Q: What does r2SCAN give for B2 MnPd (Pm-3m) (remark: not the ground state)?
A: The lattice parameter a is 3.111 Å, the crystallographic density D_x is 8.902 g/cm3, the ⟨d_NN⟩ is 2.694 Å, the minimum distance from Pd to its nearest neighbors is 2.694 Å and the distance from Pd to its farthest first-shell neighbor is 2.694 Å.
Experiment gives it a = 3.15 Å (diffraction).

Q: What does PBEsol give for rocksaline MgMoN₂ (biaxially strained by +3% in the (0001) plane)?
A: The strain energy is 34.14 meV per atom and the mean in-plane normal stress in the tension-positive convention is 18.61 GPa.

Task: estimate the PBEsol result for MgHg₂SSe₂ (P3m1).
Answer: computed band gap 0.00 eV

Q: What does r2SCAN give for ordered CdSn₀.₅Si₀.₅N₂ (I-4)?
A: The elastic stiffness constant C13 is 134.4 GPa, the elastic stiffness constant C33 is 190.5 GPa, the elastic stiffness constant C44 is 99.64 GPa, the Poisson's ratio (Voigt–Reuss–Hill average) is 0.312, the longitudinal acoustic velocity (polycrystalline average) is 6.179 km s⁻¹ and the polycrystalline transverse sound velocity is 3.231 km s⁻¹.

Q: What does vdW-DF-cx give for PtCoO₂ delafossite (biaxially strained by -1.2% in the (0001) plane)?
A: The mean Fermi velocity ⟨v_F⟩ is 4.996 10⁵ m/s, the strain energy is 4.594 meV per atom and the mean in-plane normal stress in the tension-positive convention is -5.786 GPa.

Q: What does HSE06 give for MgScSe₂ (R-3m)?
A: The elastic stiffness constant C13 is 47.81 GPa, the elastic stiffness constant C33 is 125.1 GPa, the elastic stiffness constant C44 is 53.64 GPa, the Poisson's ratio (Voigt–Reuss–Hill average) is 0.251, the longitudinal acoustic velocity (polycrystalline average) is 5.383 km s⁻¹ and the polycrystalline transverse sound velocity is 3.105 km s⁻¹.

Q: What does HSE06 give for SnCdSeTe (P4mm)?
A: The density of states N(E) averaged over approximately E_F ± 0.2 eV is 0.120 states/eV per atom.

Q: What does r2SCAN give for ZrV₄Mo₃ (P4/mmm) (remark: doubtful)?
A: The bulk resistivity at room temperature is 33.6 μΩ·cm.

Q: What does vdW-DF-C09 give for Hf3Rh6ZnGa2 (Immm)?
A: The density of states N(E) averaged over approximately E_F ± 0.4 eV is 0.548 states/eV per atom.

Task: estimate the BEEF-vdW result for Ti3Cu (Pm-3n).
Answer: bulk elastic modulus 119 GPa

Q: What does r2SCAN give for GeSc2STe3 (R3m) (-1% biaxial strain in the (0001) plane)?
A: The computed band gap is 0.00 eV.

Task: estimate the r2SCAN result for Li2Ca2BrCl5 (P1).
Answer: mean Br–neighbor distance (4 nearest neighbors) 2.810 Å

Q: What does optB86b-vdW give for Ag₂InGaGeO₆ (C2) (remark: doubtful: it includes the strain energy of another functional's geometry)?
A: The energy of mixing ΔE_mix (reference states: Ag₂In₂GeO₆ and Ag₂Ga₂GeO₆, both in space group C2/m) is 12.60 meV per atom.

Task: estimate the r2SCAN result for ordered Ga₀.₅Al₀.₅P₀.₇₅Sb₀.₂₅ (Cmm2).
Answer: conduction-band effective mass 0.22 m_e

Q: What does LDA give for Ti₂VSi₃ (Amm2) (remark: without LO-TO splitting)?
A: The highest optical phonon frequency at Γ is 416 cm⁻¹.

Task: estimate the PBEsol result for Au2AgIn (P4/mmm).
Answer: density of states N(E) averaged over approximately E_F ± 0.2 eV 0.275 states/eV per atom, mean Fermi velocity ⟨v_F⟩ 11.81 10⁵ m/s, shear modulus (VRH average) 19.63 GPa, Young's modulus (Voigt–Reuss–Hill average) 55.97 GPa, polarization-averaged intraband plasma energy 8.056 eV and unscreened plasma energy in the basal plane 8.085 eV

Task: estimate the HSE06 result for La₂Pt₄ZnAg₃ (C222).
Answer: density of states N(E) averaged over approximately E_F ± 0.4 eV 0.311 states/eV per atom, frequency of the highest optical mode at Γ in the computed cell 179.5 cm⁻¹ and energy of mixing ΔE_mix (reference states: LaPt₂Zn₂ and LaPt₂Ag₂, both in space group I4/mmm) 1.713 meV per atom

Q: What does PBEsol give for ordered TlO₃Br₀.₅Cl₀.₅ (R3m)?
A: The bulk elastic modulus is 19 GPa.

Task: estimate the PBEsol result for V8Au (I4/mmm) (+2% biaxial strain in the (001) plane, other dimensions held).
Answer: density of states N(E) averaged over approximately E_F ± 0.2 eV 1.050 states/eV per atom, strain energy 14.39 meV per atom and mean in-plane normal stress in the tension-positive convention 8.208 GPa

Task: estimate the N12-SX result for CsKLiP (R3m).
Answer: computed minimum direct energy gap 0.190 eV

Q: What does PBEsol+DMFT give for WPtNi (P4/nmm)?
A: The largest paramagnetic-state d-shell local moment at long times is 0.348 Bohr magnetons, the maximum instantaneous local moment of a d shell is 1.024 Bohr magnetons and the quasiparticle mass renormalization is 1.929.

Task: estimate the PBEsol result for Cs₂K₂ZnP₂ (R-3m) ((11-20)-plane biaxial strain: +1.5%, cell clamped out of plane) (remark: doubtful).
Answer: direction-averaged optical dielectric constant 5.038 and long-wavelength refractive index n_∞ averaged over polarisation directions 2.245

Q: What does LDA give for aluminum thiophosphate (I-4) (biaxially strained by +1.5% in the (001) plane)?
A: The cell volume per atom is 21.0 Å3/atom.
Measurements on unstrained AlPS4 (P222) find a volume of 23.99 Å³/atom (diffraction).

Q: What does r²SCAN+D3(BJ) give for NaYAs₂O₇ (C2)?
A: The conduction-band effective mass is 0.51 m_e.